First-principles data

| crystal | space group | case | theory | result | experiment |
|---|---|---|---|---|---|
| half-Heusler BiNiY | F-43m, #216 | - | r2SCAN+rVV10 | density 8.95 g/cm³; energy above competing phases -6 meV/atom; cohesive energy 4.70 eV/atom | - |
| Th5O8Te2 | I4/mmm, #139 | - | GGA-PBEsol | magnetic moment 0.00 μB/atom | - |
| Al Σ5(310) with Ca and Cu | - | - | PBE | boundary energy -0.565 J/m²; segregation energy -0.847 eV per solute; boundary expansion 1.68 Å | - |
| (111) surface of gold strained by −2% | - | - | RPBE | d-band centre -3.47 eV; lowest exchange energy with the second layer 0.00 eV; height of OH above the scaling line 0.08 eV | - |
| double perovskite WCoBa2O6 | - | neutral O vacancy, μ_O at the O-rich limit | r2SCAN+U | formation energy 5.96 eV | - |
| 4H polytype of SiC containing 10^20.7 Al dopant atoms/cm³ after growth at 2200 °C with anion share 1 | - | - | HSE06 defect energies in mass action | log10 of the holes per cm³ 20.36; supersaturation 0.460 eV | - |
| Cu2TlS2 | I4/mmm, #139 | - | GGA-PBE | volume 19.8 Å³/atom | volume = 19.09 Å³/atom (diffraction) |
| AlNaK4O4 | I222, #23 | - | r²SCAN | calculated band gap 3.11 eV | - |
| ZnCuPt2 | Fm-3m, #225 | - | r²SCAN | magnetic moment 0.00 μB/atom | - |
| InPt5P | P4/mmm, #123 | - | r²SCAN | magnetic moment 0.00 μB/atom | - |
| GaInF6 | R-3, #148 | - | r²SCAN | density 4.77 g/cm³; energy above competing phases -6 meV/atom; cohesive energy 4.17 eV/atom | - |
| Na2KBN2 | I4/mmm, #139 | - | the study of doping limits (r2SCAN, against HSE06's band edges) | p-type doping limit above the valence-band top 0.40 eV | - |